Simulation summary

According to r²SCAN, alpha-strontium disilicide has a volume of 23.4 Å³ per atom. As measured, SrSi2 (P4132) has a volume of 23.26 Å³/atom (diffraction).
According to GGA-PBE, AlTiN2 (#160) has a volume of 11.5 Å³ per atom.
According to GGA-PBEsol, Na2Sb2TeSe3 (#6) (biaxial ε∥ = -1%, (001) plane) has a volume of 26.4 Å³ per atom.
According to DFT-LDA, Mo4IrPt3 (Pmm2) (-2.25% biaxial strain in the (001) plane) has a volume of 14.0 Å³ per atom.
At the GGA-PBE level, Pb5STe4 (#139) (at 1.5 gigapascals) shows a volume of 32.7 Å³ per atom.
At the r²SCAN level, BiSbS3 (Immm) shows a volume of 25.4 Å³ per atom.
According to vdW-DF-cx, Hf2Zr3Ti3N8 (P2/m) (-3% biaxial strain in the (001) plane) has a volume of 10.4 Å³ per atom.
According to DFT-LDA, SbNbS4 (#187) (biaxial ε∥ = +2%, (0001) plane) has a volume of 19.8 Å³ per atom.
At the PBE+D3(BJ) level, TiSeTe (Pm) shows a volume of 23.5 Å³ per atom.
At the DFT-LDA level, ZnSnSSe (#187) shows a volume of 27.5 Å³ per atom.
At the PET-OMAD-S (machine-learned potential) level, reidite (zirconium silicate) (biaxial ε∥ = +1%, (100) plane) shows a volume of 9.9 Å³ per atom. Experimentally, unstrained ZrSiO4 (I41/a) has a volume of 10.09 Å³/atom (diffraction).
At the DFT-LDA level, cesium thallium trichloride (CsTlCl3) (#225) shows a volume of 31.9 Å³ per atom.